{"formula": "CsTlF3", "sg": "Fm-3m", "xc": "HSE06@PBE", "calculated Eg [eV]": 2.75}
{"formula": "Mg2Zn2SSe3", "sg": "P3m1", "xc": "PBE0@PBE", "calculated Eg [eV]": 3.65}
{"formula": "YNiO3", "sg": "Pnma", "xc": "HSE03", "calculated Eg [eV]": 0.00}
{"formula": "ZrWSn2Se4S4", "sg": "C2/m", "case": "-0.75% biaxial strain in the (100) plane", "xc": "DFT-LDA", "calculated Eg [eV]": 0.00}
{"formula": "HfNbNO3", "sg": "P21", "case": "-1.5% biaxial strain parallel to (001), zero out-of-plane strain", "xc": "DFT (PBEsol)", "calculated Eg [eV]": 2.51}
{"formula": "ZnCuRh4O8", "sg": "F-43m", "case": "-3.6% biaxial strain in the (111) plane", "xc": "DFT (PBEsol)", "calculated Eg [eV]": 0.00}
{"formula": "PbMg5SeTe5", "sg": "P3m1", "xc": "HSE06@PBE", "calculated Eg [eV]": 2.01}
{"formula": "La5Sn3", "sg": "P63/mcm", "case": "keeping the La5Pb3 lattice", "xc": "DFT (PBE)", "calculated Eg [eV]": 0.00}
{"formula": "coccinite (HgI2)", "case": "+2.4% (001) biaxial strain", "xc": "PBEsol0", "calculated Eg [eV]": 2.46, "measured": "unstrained HgI2 (red, P42/nmc): band gap 2.2 eV (approximate value)"}
{"formula": "4H-SiC", "sg": "P63mc", "case": "+1.2% (0001) biaxial strain", "xc": "GW (G₀W₀@PBE)", "calculated Eg [eV]": 3.04, "measured": "unstrained SiC (4H, P63mc): band gap 3.3 eV (approximate)"}
{"formula": "HfF4", "sg": "P2/c", "xc": "rev-vdW-DF2", "calculated Eg [eV]": 6.46}
{"formula": "CaMn2Pb2", "sg": "I4/mmm", "case": "alternating spin-up and spin-down (100) planes", "xc": "r²SCAN+rVV10", "calculated Eg [eV]": 0.00}
{"formula": "TiGe3Si2N8", "sg": "Pm", "xc": "DFT-LDA", "calculated Eg [eV]": 2.06}
{"formula": "LaLuAl2O6", "sg": "I-42m", "xc": "rSCAN", "calculated Eg [eV]": 4.42}
{"formula": "PbAs2S4", "sg": "Pnma", "xc": "r2SCAN meta-GGA", "calculated Eg [eV]": 0.94}
{"formula": "SrCdZnAs2", "sg": "P3m1", "case": "+3% biaxial strain in the (0001) plane, other dimensions held", "xc": "HSE06 hybrid DFT", "calculated Eg [eV]": 0.62}
{"formula": "AuCu3-type ScIn3", "case": "-1.5% (111) biaxial strain", "xc": "r2SCAN meta-GGA", "calculated Eg [eV]": 0.00}
{"formula": "Sc2In2BN5", "sg": "R3m", "xc": "revPBE", "calculated Eg [eV]": 0.94}
{"formula": "Li8PbO6", "sg": "R-3", "case": "-0.8% uniaxial strain along [0001]", "xc": "PBE0@PBE", "calculated Eg [eV]": 4.83}
{"formula": "Y2TaNbO8", "sg": "Immm", "xc": "GLLB-SC", "calculated Eg [eV]": 4.65}
{"formula": "HfMoNbN3", "sg": "Imm2", "xc": "r2SCAN meta-GGA", "calculated Eg [eV]": 0.00}
{"formula": "ordered Ga0.75Al0.25N", "sg": "Cm", "case": "-1.2% axial strain in the [001] direction", "xc": "HSE06@PBE", "calculated Eg [eV]": 3.74, "measured": "Ga0.75Al0.25N (alloy, amorphous): optical gap 4.1 eV (film, from transmission cutoff near 300 nm, UV-visible transmission)"}
{"formula": "NbAs", "sg": "I41md", "case": "+2.4% axial strain in the [001] direction", "xc": "PW91", "calculated Eg [eV]": 0.00, "measured": "unstrained NbAs (I41md): band gap 0 eV (metallic, no gap)"}
{"formula": "ordered Mg0.75Zn0.25O", "sg": "P4/mmm", "case": "under uniaxial strain of -3.6% in the [001] direction, other dimensions fixed", "xc": "DFT (PBE)", "calculated Eg [eV]": 2.80}